hexagonal Zr₅CuSb₃ (P6₃/mcm), Li_Cu defect, 1 in 4 by DFT-r2SCAN => lattice constant a 8.617 Å, lattice constant c 5.827 Å, mean distance from the doped site to its 8 nearest neighbours 2.808 Å, change in volume per atom 0.213 %
tetragonal GdMn₂Si₂ (I4/mmm) by DFT-PBEsol => lattice constant a 3.858 Å, lattice constant c 10.26 Å, density 7.030 g/cm³, mean distance to the nearest neighbour 2.470 Å, mean distance from Gd to its 16 nearest neighbours 3.104 Å; vs lab value: a = 3.948, c = 10.468 Å (powder X-ray diffraction)
trigonal WMo₂VSe₈ (P3m1) by r2SCAN+rVV10 => lattice constant a 3.310 Å, lattice constant c 26.09 Å
HfZr6N7 (I4/mmm), C substituting for N (site 1 of 4), 14.3% C by DFT-r2SCAN => lattice constant a 3.249 Å, lattice constant c 32.18 Å, mean distance from the doped site to its 6 nearest neighbours 2.292 Å, change in volume per atom 1.201 %
monoclinic Mg₂Zn₂Se₃Te (Cm) by DFT-r2SCAN => lattice constant a 13.82 Å, lattice constant b 4.194 Å, lattice constant c 7.290 Å
monoclinic Cd₂ZnS₃ (Cm) by DFT-r2SCAN => lattice constant a 14.98 Å, lattice constant b 4.022 Å, lattice constant c 9.650 Å
monoclinic Mg₂Ga₂Al₃ (C2/m), Si_Ga defect, 1 in 8 by DFT-r2SCAN => lattice constant a 9.506 Å, lattice constant b 4.038 Å, lattice constant c 6.620 Å, mean distance from the doped site to its 9 nearest neighbours 2.745 Å, change in volume per atom -0.532 %
tetragonal Sc₄Ge₂N (I4/mmm) by DFT-r2SCAN => lattice constant a 4.240 Å, lattice constant c 14.23 Å, density 4.402 g/cm³, mean distance to the nearest neighbour 2.369 Å, mean distance from Ge to its 9 nearest neighbours 2.945 Å
tetragonal Ba₂PdO₂F₂ (I4/mmm) by DFT-r2SCAN => lattice constant a 4.158 Å, lattice constant c 14.02 Å; vs lab value: a = 4.14, c = 14.046 Å (diffraction)
2H-barium nickel trioxide (P6₃/mmc) by DFT-HSE06 => lattice constant a 5.645 Å, lattice constant c 4.775 Å, density 6.150 g/cm³, mean distance to the nearest neighbour 2.050 Å, shortest distance between two atoms 1.855 Å; vs lab value: a = 5.635, c = 4.804 Å (hexagonal, powder X-ray diffraction)
CaMn4Ge6 (I-42m) by DFT-PBEsol => lattice constant a 6.326 Å, lattice constant c 8.705 Å, density 6.632 g/cm³, mean distance to the nearest neighbour 2.418 Å, shortest distance between two atoms 2.323 Å
CaMgLaAg (P4mm) by DFT-r2SCAN => lattice constant a 3.834 Å, lattice constant c 7.825 Å, density 4.493 g/cm³, mean distance to the nearest neighbour 3.291 Å, shortest distance between two atoms 3.238 Å
tetragonal TbCuAs₂ (P4/nmm) by DFT-PBEsol => lattice constant a 3.881 Å, lattice constant c 9.517 Å; vs lab value: a = 3.882, c = 9.867 Å (ZrCuSi2 type, 11 K, high-resolution neutron powder diffraction)
orthorhombic Ga₄NAs₃ (Amm2) by DFT-r2SCAN => lattice constant a 3.814 Å, lattice constant b 7.641 Å, lattice constant c 10.77 Å
half-Heusler TiRhSb (F-43m), Sc_Ti defect, 1 in 8 by DFT-r2SCAN => lattice constant a 6.128 Å, mean distance from the doped site to its 4 nearest neighbours 2.717 Å, change in volume per atom 1.148 %
theta-TaN (P-6m2), Pd substituting for Ta, 25% Pd by DFT-r2SCAN => lattice constant a 2.967 Å, lattice constant c 2.853 Å, mean distance from the doped site to its 6 nearest neighbours 2.332 Å, change in volume per atom 1.441 %
cubic MgLaZnIn (F-43m) by DFT-r2SCAN => lattice constant a 7.322 Å, density 5.810 g/cm³, mean distance to the nearest neighbour 3.171 Å, shortest distance between two atoms 3.171 Å
Sr2ZnSi2O7 (P-421m), In substituting for Zn, 1 in 4 by DFT-HSE06 => lattice constant a 8.113 Å, lattice constant c 5.195 Å, mean distance from the doped site to its 4 nearest neighbours 2.175 Å, change in volume per atom 2.662 %
triclinic Sn₂S₃Te (P1) by r2SCAN+D3(BJ) => lattice constant a 3.750 Å, lattice constant b 6.538 Å, lattice constant c 13.09 Å
rhombohedral ScZnGaO₄ (R3m), P_O defect (next to 3 Sc and 1 Zn), 1 in 16 by DFT-r2SCAN => lattice constant a 3.310 Å, lattice constant c 26.28 Å, mean distance from the doped site to its 4 nearest neighbours 2.461 Å, change in volume per atom 4.634 %
cubic YbNi₄Cd (F-43m), Cu_Ni defect, 1 in 16 by DFT-PBEsol => lattice constant a 6.903 Å, mean distance from the doped site to its 6 nearest neighbours 2.458 Å, change in volume per atom 0.467 %
monoclinic AgCrO₃F (C2/m), P_O defect (1-fold site), 1 in 12 by rVV10 => lattice constant a 9.843 Å, lattice constant b 7.528 Å, lattice constant c 4.941 Å, mean distance from the doped site to its nearest neighbour 2.184 Å, change in volume per atom 4.287 %
trigonal In₆PAs₂Sb₃ (P3m1) by DFT-r2SCAN => lattice constant a 4.456 Å, lattice constant c 21.86 Å
tetragonal Cs₂OsO₂F₄ (I4/mmm) by DFT-r2SCAN => lattice constant a 6.548 Å, lattice constant c 8.701 Å